Relaxed structures from a DFT study of interstitial Ta in Si2CN4 (Aea2)

They can include metastable forms and reference structures, such as a clean host or a free molecule. Learned potentials proposed many of the starting structures, and made any amorphous part.

A periodic cell (C12N48Si24Ta, charge -3, net moment 2 μB), relaxed in HSE06 with forces of up to 0.55 eV/Å left:
85
Lattice="10.9346 0 0 5.4673 -6.963 -7.2743 5.4673 6.963 -7.2743" pbc="T T T"
C 10.947 -0.038 -14.273
N 19.031 -1.172 -12.533
C 18.778 0.159 -12.498
N 13.869 -1.114 -11.921
C 13.715 0.08 -11.928
N 13.563 1.274 -11.882
N 19.047 1.106 -11.65
Si 13.129 -4.299 -9.753
Si 15.874 -2.893 -9.656
Si 10.404 -2.825 -9.695
Si 11.438 2.78 -9.735
Si 16.9 2.81 -9.685
Si 8.709 4.291 -9.662
Si 7.794 -4.296 -9.614
N 11.187 1.12 -9.637
Si 14.127 4.259 -9.607
C 11.023 -0.055 -9.536
N 10.904 -1.238 -9.385
N 16.202 -1.227 -9.385
C 16.372 -0.034 -9.412
N 16.524 1.16 -9.381
N 11.61 -3.839 -8.989
N 8.86 -3.027 -8.962
N 12.954 3.121 -8.969
N 7.454 3.256 -8.951
N 10.171 3.587 -8.962
N 15.67 3.786 -8.952
N 17.116 -3.864 -8.938
N 14.347 -3.305 -8.945
N 10.962 -5.964 -7.301
Si 11.366 -4.328 -7.331
Si 6.003 -4.178 -7.26
Si 14.108 -2.965 -7.277
Si 8.744 -2.783 -7.273
Si 13.08 2.746 -7.289
Si 7.644 2.854 -7.298
Si 10.347 4.142 -7.348
Si 15.827 4.108 -7.277
N 10.65 5.798 -7.336
N 13.75 -1.301 -7.054
C 13.529 -0.121 -7.085
N 13.297 1.061 -7.082
N 7.966 1.196 -7.108
Ta 12.554 6.456 -7.085
C 8.229 0.03 -7.033
N 16.145 5.756 -6.988
N 5.745 -5.83 -6.943
N 8.494 -1.135 -6.911
N 12.899 -3.944 -6.52
N 7.477 -3.685 -6.502
N 10.216 -3.262 -6.507
N 15.648 -3.266 -6.521
N 6.142 3.199 -6.526
N 11.596 3.214 -6.512
N 14.371 3.587 -6.519
N 8.87 3.762 -6.505
Si 4.858 -2.8 -4.859
Si 14.109 4.194 -4.897
Si 13.123 -4.264 -4.794
Si 7.666 -4.045 -4.83
Si 10.396 -2.826 -4.843
Si 11.47 2.833 -4.822
Si 5.946 2.877 -4.848
Si 8.717 4.173 -4.845
N 10.855 -1.201 -4.653
N 5.269 -1.148 -4.731
C 5.407 0.045 -4.681
C 10.967 -0.005 -4.642
N 5.547 1.237 -4.625
N 11.092 1.188 -4.617
N 11.566 -3.835 -4.086
N 6.129 -3.723 -4.111
N 3.346 -3.117 -4.102
N 8.845 -3.036 -4.053
N 7.462 3.251 -4.112
N 10.228 3.787 -4.078
N 4.727 3.877 -4.121
N 12.982 3.16 -4.048
N 8.096 1.03 -2.568
N 3.079 -1.1 -1.964
N 2.953 1.251 -1.843
C 7.931 0.131 -1.652
N 8.194 -1.197 -1.615
C 3.49 0.078 -1.48
C 4.608 0.036 -0.489

A periodic cell (C12N48Si24Ta, charge +5), relaxed in DD-RSH-CAM:
85
Lattice="10.9346 0 0 5.4673 -6.963 -7.2743 5.4673 6.963 -7.2743" pbc="T T T"
C 10.945 0.035 -14.332
C 16.192 -0.133 -14.012
C 19.156 -0.021 -11.851
C 13.626 0.199 -11.875
N 13.482 1.359 -11.868
N 19.34 -1.201 -11.847
N 13.766 -1.007 -11.827
N 18.951 1.154 -11.812
Si 7.63 -4.163 -9.692
Si 10.391 -2.856 -9.69
Si 15.825 -2.796 -9.699
N 16.171 -1.164 -9.718
Si 11.479 2.781 -9.731
Si 16.914 2.802 -9.688
Si 14.218 4.145 -9.688
Si 8.731 4.174 -9.704
Si 13.106 -4.061 -9.648
C 16.378 0.006 -9.571
N 10.815 -1.239 -9.482
C 10.985 -0.053 -9.531
N 11.155 1.132 -9.532
N 16.59 1.168 -9.41
N 17.049 -3.748 -8.967
N 7.517 3.176 -8.952
N 12.976 3.225 -8.958
N 11.584 -3.917 -8.912
N 8.875 -3.213 -8.95
N 14.332 -3.175 -8.914
N 10.249 3.752 -8.947
N 15.714 3.8 -8.947
Si 5.947 -4.116 -7.28
Si 8.729 -2.864 -7.305
Si 13.212 2.778 -7.306
Si 7.613 2.866 -7.314
Si 10.443 3.995 -7.313
Si 15.864 4.205 -7.277
Si 11.445 -4.232 -7.232
Si 14.142 -2.824 -7.232
N 8.47 -1.104 -7.128
N 5.656 -5.751 -7.039
N 13.728 -1.219 -6.977
C 8.303 0.033 -6.991
C 13.631 -0.034 -7.044
N 13.514 1.154 -7.045
N 5.303 5.816 -7.042
N 11.03 -5.995 -6.95
N 8.229 1.266 -6.716
N 12.948 -3.876 -6.509
N 7.448 -3.647 -6.524
N 10.211 -3.271 -6.509
N 15.664 -3.167 -6.516
N 11.683 3.149 -6.545
N 6.148 3.202 -6.532
N 14.374 3.774 -6.523
N 10.367 5.624 -6.5
N 8.931 3.607 -6.409
Si 9.285 4.865 -5.241
Si 7.63 -3.979 -4.858
Si 10.418 -2.879 -4.853
Si 4.897 -2.779 -4.863
Si 5.95 2.822 -4.871
Si 11.527 2.834 -4.884
Si 14.196 4.145 -4.857
Si 13.155 -4.188 -4.819
N 10.804 -1.136 -4.76
Ta 8.663 1.94 -4.779
N 5.298 -1.085 -4.698
C 5.743 -0.004 -4.738
C 10.834 0.02 -4.735
N 6.278 1.117 -4.732
N 10.68 1.276 -4.67
N 10.141 3.711 -4.181
N 11.63 -3.774 -4.081
N 6.148 -3.657 -4.084
N 3.408 -3.148 -4.096
N 8.89 -3.052 -4.106
N 7.464 3.239 -4.061
N 12.963 3.164 -4.101
N 4.732 3.657 -4.071
N 8.355 1.279 -2.776
C 8.414 0.07 -2.436
N 8.466 -1.071 -2.226
C 2.714 -0.007 -2.181
N 2.466 1.156 -2.229
N 2.964 -1.174 -2.085

A periodic cell (C12N48Si24Ta, charge +4, net moment 1 μB), relaxed in DD-RSH-CAM:
85
Lattice="10.9346 0 0 5.4673 -6.963 -7.2743 5.4673 6.963 -7.2743" pbc="T T T"
C 10.942 0.021 -14.308
C 16.343 -0.03 -14.31
N 13.855 -1.006 -11.902
C 19.167 -0.004 -11.872
C 13.687 0.184 -11.9
N 18.978 1.172 -11.867
N 13.525 1.345 -11.853
N 19.358 -1.183 -11.828
Si 7.634 -4.186 -9.69
Si 10.381 -2.833 -9.693
Si 15.851 -2.839 -9.671
N 16.222 -1.21 -9.713
Si 11.452 2.814 -9.692
Si 16.902 2.772 -9.691
Si 8.717 4.141 -9.686
Si 14.21 4.155 -9.681
Si 13.126 -4.039 -9.641
C 16.388 -0.033 -9.583
N 10.757 -1.204 -9.513
C 10.96 -0.022 -9.54
N 11.167 1.154 -9.524
N 16.559 1.138 -9.425
N 11.617 -3.811 -8.934
N 17.067 -3.78 -8.931
N 8.88 -3.244 -8.946
N 14.346 -3.151 -8.894
N 7.497 3.136 -8.947
N 12.957 3.262 -8.938
N 10.204 3.727 -8.91
N 15.704 3.781 -8.94
Si 11.47 -4.192 -7.253
Si 8.731 -2.889 -7.298
Si 7.62 2.828 -7.306
Si 13.151 2.842 -7.278
Si 10.396 4.142 -7.272
Si 15.86 4.189 -7.272
Si 5.955 -4.13 -7.248
Si 14.17 -2.767 -7.217
N 8.418 -1.151 -7.16
N 11.168 -5.841 -7.077
N 5.625 -5.76 -6.999
N 13.81 -1.144 -7.002
C 8.265 -0.012 -7.019
C 13.636 0.033 -7.039
N 13.448 1.212 -7.012
N 5.327 5.798 -7.033
N 10.578 5.774 -6.953
N 8.2 1.215 -6.744
N 12.959 -3.769 -6.501
N 7.461 -3.685 -6.504
N 10.219 -3.239 -6.516
N 15.69 -3.14 -6.498
N 6.139 3.177 -6.527
N 11.633 3.225 -6.517
N 14.361 3.798 -6.514
N 8.885 3.65 -6.416
Si 10.425 -2.893 -4.856
Si 5.959 2.824 -4.864
Si 11.493 2.85 -4.88
Si 8.7 4.396 -4.864
Si 13.155 -4.167 -4.835
Si 7.642 -4.002 -4.834
Si 4.911 -2.77 -4.837
Ta 8.74 1.734 -4.77
Si 14.179 4.161 -4.847
N 10.88 -1.191 -4.733
N 5.325 -1.065 -4.658
C 5.772 0.015 -4.676
C 10.893 -0.032 -4.742
N 6.313 1.137 -4.659
N 10.761 1.22 -4.714
N 11.628 -3.801 -4.079
N 6.155 -3.659 -4.062
N 3.416 -3.151 -4.087
N 8.895 -3.056 -4.096
N 12.933 3.193 -4.088
N 7.509 3.319 -4.095
N 10.077 3.579 -4.092
N 4.731 3.665 -4.077
N 8.308 1.294 -2.733
C 8.368 0.08 -2.412
N 2.464 1.133 -2.265
N 8.457 -1.062 -2.211
C 2.682 -0.038 -2.202
N 2.887 -1.21 -2.111

A periodic cell (C12N48Si24Ta, charge +2, net moment 1 μB), relaxed in DD-RSH-CAM with forces of up to 0.12 eV/Å left:
85
Lattice="10.9346 0 0 5.4673 -6.963 -7.2743 5.4673 6.963 -7.2743" pbc="T T T"
C 11.042 -0.014 -14.394
C 16.238 0.057 -14.345
C 13.53 0.056 -12.409
N 13.723 -1.234 -12.166
N 19.358 -1.119 -11.896
C 19.17 0.059 -11.914
N 18.989 1.237 -11.908
N 13.466 1.118 -11.747
Si 13.144 -4.165 -9.655
Si 7.667 -4.091 -9.718
Si 10.414 -2.802 -9.679
Si 15.861 -2.812 -9.691
Si 11.478 2.796 -9.682
Si 16.92 2.794 -9.704
Si 8.723 4.117 -9.667
Si 14.202 4.145 -9.693
N 16.231 -1.189 -9.501
C 16.406 -0.01 -9.506
N 16.597 1.165 -9.467
N 10.726 -1.17 -9.432
C 10.919 0.008 -9.432
N 11.093 1.186 -9.377
N 11.634 -3.764 -8.921
N 17.098 -3.773 -8.942
N 8.911 -3.242 -8.923
N 14.365 -3.183 -8.923
N 7.498 3.162 -8.92
N 12.966 3.23 -8.92
N 10.245 3.79 -8.932
N 15.714 3.755 -8.93
Si 5.985 -4.088 -7.267
Si 11.487 -4.094 -7.256
Si 8.719 -2.873 -7.252
Si 14.2 -2.758 -7.262
Si 7.652 2.702 -7.274
Si 13.165 2.87 -7.262
Si 15.923 4.095 -7.274
Si 10.407 4.16 -7.281
N 5.596 -5.808 -7.121
N 11.179 -5.813 -7.051
N 5.774 5.716 -7.086
N 10.248 5.894 -7.059
N 8.348 -1.236 -7.035
N 13.905 -1.109 -7.05
C 8.234 -0.056 -7.032
C 13.693 0.065 -7.04
N 8.128 1.138 -6.981
N 13.483 1.241 -6.98
Ta 7.988 5.879 -6.886
N 7.494 -3.838 -6.51
N 12.971 -3.708 -6.498
N 10.221 -3.237 -6.494
N 15.694 -3.194 -6.49
N 6.171 3.118 -6.495
N 11.651 3.312 -6.5
N 8.829 3.822 -6.539
N 14.399 3.859 -6.519
Si 7.674 -4.226 -4.813
Si 13.14 -4.095 -4.831
Si 4.956 -2.816 -4.814
Si 10.386 -2.805 -4.831
Si 5.978 2.786 -4.807
Si 11.477 2.839 -4.848
Si 8.705 4.097 -4.782
Si 14.224 4.207 -4.836
N 10.724 -1.152 -4.659
C 10.937 0.02 -4.691
N 11.158 1.196 -4.681
N 5.332 -1.192 -4.579
C 5.464 -0.009 -4.593
N 5.585 1.176 -4.548
N 6.153 -3.801 -4.076
N 11.635 -3.736 -4.078
N 8.888 -3.206 -4.082
N 3.418 -3.124 -4.061
N 7.498 3.145 -4.06
N 12.977 3.248 -4.097
N 4.783 3.793 -4.079
N 10.223 3.751 -4.084
N 2.52 1.147 -2.323
C 2.683 -0.004 -2.191
C 8.233 0 -2.167
N 8.455 -1.17 -2.149
N 8.021 1.173 -2.119
N 2.802 -1.198 -1.873

A periodic cell (C12N48Si24Ta, charge +1), relaxed in DD-RSH-CAM with forces of up to 0.28 eV/Å left:
85
Lattice="10.9346 0 0 5.4673 -6.963 -7.2743 5.4673 6.963 -7.2743" pbc="T T T"
C 11.547 -0.014 -14.335
C 16.245 0.064 -14.336
C 13.539 0.105 -12.354
N 13.708 -1.195 -12.166
N 19.347 -1.118 -11.875
C 19.153 0.06 -11.904
N 18.945 1.232 -11.888
N 13.508 1.147 -11.66
Si 7.635 -4.099 -9.712
Si 10.383 -2.806 -9.668
Si 15.858 -2.827 -9.661
Si 11.469 2.802 -9.664
Si 16.902 2.797 -9.695
Si 8.705 4.103 -9.659
Si 14.2 4.164 -9.667
Si 13.125 -4.15 -9.645
N 16.226 -1.195 -9.476
C 16.389 -0.015 -9.499
N 16.568 1.163 -9.479
N 10.69 -1.166 -9.431
C 10.896 0.009 -9.429
N 11.083 1.186 -9.372
N 11.612 -3.75 -8.907
N 17.082 -3.802 -8.924
N 8.882 -3.25 -8.91
N 14.347 -3.177 -8.912
N 7.484 3.143 -8.915
N 12.958 3.235 -8.906
N 10.223 3.784 -8.915
N 15.708 3.76 -8.914
Si 7.623 2.695 -7.257
Si 15.947 4.137 -7.251
Si 10.364 4.163 -7.263
N 5.445 -5.885 -7.153
Si 5.94 -4.269 -7.245
Si 11.472 -4.079 -7.242
Si 8.674 -2.893 -7.235
Si 14.213 -2.771 -7.243
Si 13.153 2.879 -7.245
N 10.244 5.91 -7.059
N 11.175 -5.801 -7.038
N 8.311 -1.252 -7.021
N 13.924 -1.107 -7.035
C 8.213 -0.07 -7.034
C 13.688 0.063 -7.026
N 8.128 1.126 -7.001
N 13.451 1.236 -6.967
N 5.893 5.643 -7.035
Ta 7.936 6.004 -6.887
N 7.482 -3.883 -6.495
N 12.95 -3.688 -6.484
N 10.196 -3.234 -6.48
N 15.692 -3.228 -6.482
N 6.127 3.044 -6.488
N 11.627 3.328 -6.49
N 8.779 3.824 -6.532
N 14.393 3.857 -6.511
Si 7.669 -4.218 -4.796
Si 13.12 -4.097 -4.824
Si 4.947 -2.835 -4.822
Si 10.368 -2.79 -4.819
Si 5.962 2.768 -4.796
Si 11.449 2.863 -4.837
Si 8.676 4.127 -4.779
Si 14.211 4.21 -4.837
N 10.72 -1.136 -4.663
C 10.918 0.039 -4.683
N 11.126 1.217 -4.668
N 5.304 -1.2 -4.599
C 5.457 -0.021 -4.564
N 5.598 1.161 -4.467
N 6.148 -3.793 -4.054
N 11.615 -3.725 -4.07
N 8.873 -3.177 -4.065
N 3.406 -3.137 -4.054
N 12.956 3.26 -4.091
N 4.762 3.783 -4.068
N 10.2 3.781 -4.072
N 7.472 3.172 -4.046
N 2.542 1.145 -2.337
C 2.683 -0.011 -2.206
C 8.217 0.014 -2.152
N 8.431 -1.157 -2.125
N 7.985 1.183 -2.137
N 2.819 -1.197 -1.877

A periodic cell (C12N48Si24Ta, charge -1), relaxed in DD-RSH-CAM:
85
Lattice="10.9346 0 0 5.4673 -6.963 -7.2743 5.4673 6.963 -7.2743" pbc="T T T"
C 11.481 0.013 -14.354
C 16.289 0.015 -14.329
C 13.594 0.152 -12.512
N 13.767 -1.151 -12.251
N 19.335 -1.144 -11.88
C 19.148 0.035 -11.899
N 18.946 1.21 -11.867
N 13.539 1.151 -11.734
Si 7.667 -4.277 -9.676
Si 13.134 -4.142 -9.67
Si 15.877 -2.851 -9.671
Si 10.375 -2.84 -9.666
Si 11.461 2.791 -9.678
Si 16.903 2.793 -9.685
Si 14.193 4.148 -9.676
Si 8.695 4.189 -9.633
N 16.215 -1.203 -9.472
C 10.918 -0.018 -9.452
C 16.379 -0.024 -9.496
N 16.556 1.155 -9.471
N 10.711 -1.193 -9.45
N 11.109 1.159 -9.397
N 11.626 -3.77 -8.91
N 17.078 -3.82 -8.93
N 8.883 -3.258 -8.924
N 14.355 -3.192 -8.912
N 7.486 3.129 -8.929
N 12.954 3.219 -8.91
N 15.693 3.749 -8.911
N 10.229 3.751 -8.926
Si 5.931 -4.284 -7.256
Si 8.68 -2.924 -7.258
Si 7.632 2.696 -7.273
Si 10.369 4.135 -7.275
Si 11.469 -4.143 -7.244
Si 14.205 -2.8 -7.241
Si 13.143 2.859 -7.245
Si 15.921 4.152 -7.244
N 5.352 -5.865 -7.094
N 11.22 -5.835 -7.042
N 8.36 -1.267 -7.025
N 13.881 -1.138 -7.048
C 8.205 -0.091 -7.048
C 13.672 0.036 -7.043
N 8.063 1.097 -7.024
N 13.46 1.213 -6.999
N 5.761 5.669 -7.041
N 10.393 5.841 -7.026
Ta 7.833 5.963 -7.012
N 7.459 -3.852 -6.504
N 12.951 -3.721 -6.478
N 10.2 -3.267 -6.488
N 15.692 -3.213 -6.487
N 6.134 3.066 -6.5
N 11.627 3.276 -6.491
N 8.817 3.756 -6.54
N 14.375 3.825 -6.499
Si 7.669 -4.226 -4.824
Si 13.132 -4.108 -4.808
Si 4.935 -2.836 -4.821
Si 10.369 -2.817 -4.831
Si 5.979 2.785 -4.809
Si 11.453 2.842 -4.825
Si 8.689 4.187 -4.82
Si 14.184 4.163 -4.813
N 10.736 -1.166 -4.676
C 10.914 0.015 -4.689
N 11.074 1.197 -4.69
N 5.301 -1.197 -4.592
C 5.476 -0.02 -4.572
N 5.673 1.155 -4.514
N 6.149 -3.795 -4.064
N 11.613 -3.747 -4.067
N 8.866 -3.173 -4.074
N 7.48 3.22 -4.06
N 12.948 3.217 -4.067
N 4.756 3.755 -4.069
N 10.198 3.774 -4.082
N 3.406 -3.138 -4.043
N 2.577 1.065 -2.372
C 8.222 0.007 -2.187
N 8.011 1.179 -2.216
N 8.417 -1.169 -2.128
N 2.846 -1.223 -1.769
C 2.663 0.089 -1.564

A periodic cell (C12N48Si24Ta, charge -3), relaxed in DD-RSH-CAM with forces of up to 0.15 eV/Å left:
85
Lattice="10.9346 0 0 5.4673 -6.963 -7.2743 5.4673 6.963 -7.2743" pbc="T T T"
C 10.938 -0.036 -14.294
N 18.957 -1.175 -12.652
C 18.719 0.15 -12.609
N 13.88 -1.125 -11.933
C 13.706 0.058 -11.935
N 13.526 1.241 -11.886
N 18.997 1.089 -11.766
Si 13.126 -4.274 -9.733
Si 10.401 -2.819 -9.689
Si 11.441 2.786 -9.713
Si 16.903 2.82 -9.678
Si 7.833 -4.308 -9.611
Si 15.896 -2.893 -9.648
N 11.181 1.128 -9.622
Si 8.734 4.281 -9.645
Si 14.116 4.254 -9.597
C 11.001 -0.04 -9.546
N 10.856 -1.215 -9.425
N 16.221 -1.218 -9.415
C 16.395 -0.032 -9.441
N 16.552 1.155 -9.415
N 11.609 -3.819 -8.966
N 17.146 -3.861 -8.924
N 14.369 -3.303 -8.931
N 8.877 -3.049 -8.936
N 12.951 3.121 -8.944
N 7.455 3.27 -8.928
N 10.19 3.599 -8.92
N 15.661 3.779 -8.938
Si 11.383 -4.307 -7.303
Si 6.013 -4.183 -7.251
Si 14.132 -2.945 -7.269
Si 8.744 -2.789 -7.256
Si 13.085 2.738 -7.273
Si 7.633 2.838 -7.28
Si 10.347 4.125 -7.297
Si 15.826 4.114 -7.27
N 10.965 -5.935 -7.197
N 10.553 5.789 -7.177
Ta 12.425 6.475 -7.189
N 13.799 -1.277 -7.069
C 13.556 -0.11 -7.089
C 8.191 0.016 -7.05
N 13.304 1.059 -7.079
N 7.917 1.172 -7.121
N 5.737 -5.837 -6.97
N 16.136 5.765 -7.013
N 8.462 -1.141 -6.94
N 12.902 -3.877 -6.507
N 7.486 -3.703 -6.484
N 15.662 -3.268 -6.507
N 10.215 -3.245 -6.487
N 6.141 3.217 -6.511
N 11.614 3.214 -6.478
N 14.373 3.585 -6.52
N 8.874 3.698 -6.475
Si 14.096 4.208 -4.916
Si 13.128 -4.252 -4.807
Si 7.667 -4.07 -4.813
Si 4.872 -2.804 -4.845
Si 10.396 -2.826 -4.824
Si 11.478 2.822 -4.796
Si 5.938 2.877 -4.839
Si 8.716 4.159 -4.831
N 5.248 -1.141 -4.726
C 5.407 0.043 -4.683
N 10.799 -1.187 -4.633
C 10.96 -0.006 -4.626
N 5.568 1.226 -4.642
N 11.131 1.173 -4.606
N 11.591 -3.806 -4.069
N 6.144 -3.711 -4.085
N 3.376 -3.156 -4.073
N 7.445 3.267 -4.089
N 10.222 3.757 -4.057
N 4.708 3.87 -4.113
N 8.854 -3.078 -4.033
N 12.984 3.186 -4.031
N 8.091 1.056 -2.57
N 3.157 -1.093 -2.005
N 3.057 1.243 -1.904
N 8.114 -1.19 -1.663
C 7.842 0.136 -1.713
C 3.612 0.073 -1.567
C 4.725 0.029 -0.541

A periodic cell (C12N48Si24Ta, charge -4, net moment 1 μB), relaxed in DD-RSH-CAM:
85
Lattice="10.9346 0 0 5.4673 -6.963 -7.2743 5.4673 6.963 -7.2743" pbc="T T T"
C 16.444 0 -14.311
C 21.135 0.029 -13.759
C 20.043 0.138 -12.722
N 19.571 1.326 -12.349
N 19.573 -0.991 -12.156
N 13.816 -1.185 -11.906
C 13.65 -0.004 -11.919
N 13.496 1.177 -11.871
Si 13.296 -4.269 -9.687
Si 7.681 -4.18 -9.713
Si 10.458 -2.883 -9.688
Si 15.875 -2.757 -9.686
Si 11.459 2.828 -9.679
Si 16.959 2.876 -9.723
Si 14.213 4.246 -9.68
Si 8.682 4.263 -9.691
C 10.954 -0.034 -9.47
C 16.473 0.028 -9.489
N 11.121 1.151 -9.478
N 16.593 1.207 -9.495
N 10.806 -1.222 -9.404
N 16.348 -1.163 -9.424
N 11.703 -3.878 -8.961
N 17.02 -3.844 -8.943
N 8.935 -3.283 -8.917
N 14.364 -3.087 -8.948
N 7.527 3.176 -8.934
N 12.975 3.204 -8.94
N 10.221 3.781 -8.93
N 15.736 3.802 -8.939
N 16.21 -5.846 -7.273
Si 11.514 -4.139 -7.261
Si 8.727 -2.894 -7.254
Si 14.227 -2.764 -7.265
Si 7.665 2.8 -7.275
Si 13.133 2.841 -7.264
Si 10.399 4.156 -7.266
Si 5.875 -4.281 -7.196
Si 15.878 4.253 -7.228
N 8.342 -1.236 -7.098
C 8.191 -0.051 -7.094
C 13.644 0.028 -7.063
N 8.023 1.132 -7.069
N 13.3 1.164 -7.06
N 11.241 -5.801 -7.01
N 14 -1.106 -7.041
N 10.689 5.805 -7.007
N 5.195 5.788 -6.796
N 7.47 -3.837 -6.509
N 12.969 -3.641 -6.535
N 10.239 -3.235 -6.51
N 15.726 -3.13 -6.494
N 6.184 3.184 -6.507
N 11.626 3.223 -6.494
N 8.906 3.735 -6.504
N 14.396 3.654 -6.51
Si 13.323 -4.236 -4.91
Si 14.277 4.349 -4.912
Si 7.705 -4.124 -4.821
Si 4.952 -2.799 -4.817
Si 10.496 -2.721 -4.84
N 10.813 -1.07 -4.842
Si 6.026 2.83 -4.835
Si 11.507 2.859 -4.802
Si 8.736 4.138 -4.843
N 5.4 -1.177 -4.627
C 5.546 0.002 -4.615
N 5.7 1.183 -4.586
N 11.115 1.27 -4.322
N 6.184 -3.768 -4.075
N 11.72 -3.789 -4.126
N 8.946 -3.182 -4.092
N 3.454 -3.114 -4.072
C 10.925 -0.018 -4.12
N 7.554 3.16 -4.077
N 13.006 3.344 -4.068
N 4.806 3.75 -4.069
N 10.255 3.85 -4.086
N 8.733 1.236 -2.26
N 2.883 -1.091 -2.211
N 8.246 -1.119 -2.236
C 1.97 -0.196 -2.154
C 9.009 -0.085 -2.181
Ta 10.942 0.897 -2.19
N 2.136 1.13 -2.168

A periodic cell (C12N48Si24Ta, net moment 1 μB), relaxed in DD-RSH-CAM with forces of up to 0.32 eV/Å left:
85
Lattice="10.9346 0 0 5.4673 -6.963 -7.2743 5.4673 6.963 -7.2743" pbc="T T T"
C 11.532 0.014 -14.376
C 16.255 0.027 -14.333
C 13.565 0.119 -12.439
N 13.743 -1.182 -12.2
N 19.342 -1.136 -11.877
C 19.15 0.041 -11.898
N 18.941 1.214 -11.87
N 13.518 1.14 -11.701
Si 7.643 -4.171 -9.695
Si 13.13 -4.155 -9.661
Si 10.383 -2.83 -9.668
Si 15.862 -2.838 -9.672
Si 11.47 2.788 -9.677
Si 16.898 2.792 -9.686
Si 14.195 4.148 -9.677
Si 8.706 4.121 -9.646
N 16.212 -1.199 -9.476
C 16.377 -0.02 -9.496
N 16.556 1.158 -9.469
N 10.7 -1.187 -9.438
C 10.909 -0.012 -9.442
N 11.099 1.164 -9.39
N 11.621 -3.769 -8.91
N 17.078 -3.804 -8.93
N 8.886 -3.265 -8.919
N 14.352 -3.194 -8.912
N 7.487 3.129 -8.922
N 12.958 3.217 -8.909
N 10.229 3.754 -8.922
N 15.699 3.757 -8.914
Si 5.936 -4.281 -7.253
Si 7.63 2.688 -7.262
Si 10.372 4.137 -7.268
Si 15.938 4.157 -7.25
Si 11.468 -4.128 -7.245
Si 8.68 -2.919 -7.247
Si 14.206 -2.794 -7.242
Si 13.156 2.863 -7.247
N 5.389 -5.873 -7.131
N 5.827 5.666 -7.052
N 11.181 -5.828 -7.046
N 8.343 -1.269 -7.029
N 13.885 -1.133 -7.04
C 8.204 -0.092 -7.043
C 13.678 0.042 -7.036
N 8.078 1.098 -7.012
N 13.468 1.219 -6.986
N 10.32 5.858 -7.039
Ta 7.876 5.957 -6.936
N 7.468 -3.869 -6.501
N 12.951 -3.722 -6.484
N 10.2 -3.259 -6.486
N 15.693 -3.222 -6.488
N 6.137 3.067 -6.493
N 11.633 3.288 -6.492
N 8.813 3.763 -6.534
N 14.388 3.84 -6.507
Si 7.669 -4.23 -4.814
Si 13.123 -4.112 -4.818
Si 4.939 -2.84 -4.824
Si 10.369 -2.815 -4.827
Si 5.974 2.775 -4.805
Si 11.454 2.841 -4.833
Si 8.688 4.151 -4.803
Si 14.201 4.184 -4.829
N 10.732 -1.163 -4.671
C 10.92 0.015 -4.685
N 11.107 1.195 -4.672
N 5.284 -1.202 -4.58
C 5.462 -0.025 -4.571
N 5.64 1.152 -4.509
N 6.148 -3.798 -4.063
N 11.615 -3.744 -4.065
N 8.869 -3.18 -4.074
N 7.48 3.191 -4.055
N 12.955 3.233 -4.082
N 4.759 3.762 -4.069
N 10.203 3.764 -4.079
N 3.404 -3.147 -4.048
N 2.548 1.121 -2.355
C 8.218 0.002 -2.173
N 7.999 1.173 -2.182
N 8.417 -1.173 -2.129
C 2.661 0.017 -1.88
N 2.83 -1.228 -1.805

A periodic cell (C12N48Si24Ta, charge -3, net moment 2 μB), relaxed in DD-RSH-CAM with forces of up to 0.29 eV/Å left:
85
Lattice="10.9346 0 0 5.4673 -6.963 -7.2743 5.4673 6.963 -7.2743" pbc="T T T"
C 10.937 -0.032 -14.294
N 19.03 -1.17 -12.529
C 18.775 0.154 -12.508
N 13.886 -1.119 -11.931
C 13.707 0.064 -11.939
N 13.527 1.246 -11.899
N 19.025 1.111 -11.679
Si 13.133 -4.275 -9.732
Si 15.885 -2.886 -9.655
Si 10.399 -2.823 -9.696
Si 11.441 2.781 -9.72
Si 16.902 2.813 -9.681
Si 7.797 -4.308 -9.605
C 11 -0.042 -9.553
N 11.209 1.121 -9.627
Si 8.716 4.277 -9.648
Si 14.129 4.252 -9.598
N 10.83 -1.213 -9.433
N 16.204 -1.215 -9.419
C 16.383 -0.031 -9.443
N 16.543 1.154 -9.415
N 11.617 -3.803 -8.972
N 17.127 -3.844 -8.921
N 14.363 -3.292 -8.935
N 8.878 -3.069 -8.941
N 12.948 3.137 -8.949
N 7.452 3.252 -8.936
N 10.173 3.578 -8.944
N 15.667 3.77 -8.936
N 10.974 -5.959 -7.33
Si 11.364 -4.32 -7.327
Si 5.999 -4.175 -7.251
Si 14.114 -2.948 -7.272
Si 8.738 -2.793 -7.264
Si 7.642 2.847 -7.285
Si 13.087 2.751 -7.277
Si 10.351 4.144 -7.335
Si 15.827 4.115 -7.269
N 10.66 5.799 -7.345
N 13.767 -1.28 -7.06
C 13.545 -0.108 -7.088
C 8.212 0.024 -7.05
N 13.315 1.066 -7.087
N 7.953 1.185 -7.098
Ta 12.566 6.465 -7.109
N 5.724 -5.83 -6.971
N 8.471 -1.138 -6.961
N 16.143 5.767 -7.009
N 12.893 -3.912 -6.516
N 7.473 -3.691 -6.487
N 10.208 -3.263 -6.493
N 15.645 -3.265 -6.508
N 6.147 3.216 -6.515
N 11.607 3.221 -6.498
N 14.372 3.599 -6.511
N 8.875 3.744 -6.496
Si 14.107 4.192 -4.891
Si 13.125 -4.253 -4.8
Si 7.661 -4.064 -4.82
Si 4.864 -2.803 -4.848
Si 10.39 -2.828 -4.831
Si 11.471 2.828 -4.814
Si 5.95 2.868 -4.845
Si 8.716 4.165 -4.84
N 10.794 -1.187 -4.66
N 5.256 -1.146 -4.725
C 5.418 0.037 -4.685
C 10.948 -0.003 -4.654
N 5.583 1.219 -4.643
N 11.109 1.177 -4.638
N 11.585 -3.804 -4.074
N 6.136 -3.715 -4.092
N 3.362 -3.138 -4.082
N 7.458 3.254 -4.096
N 4.72 3.846 -4.111
N 10.219 3.765 -4.067
N 8.852 -3.079 -4.037
N 12.976 3.165 -4.036
N 8.097 1.058 -2.538
N 3.103 -1.115 -1.959
N 2.938 1.225 -1.86
C 7.941 0.134 -1.658
N 8.197 -1.187 -1.649
C 3.495 0.067 -1.494
C 4.618 0.036 -0.505
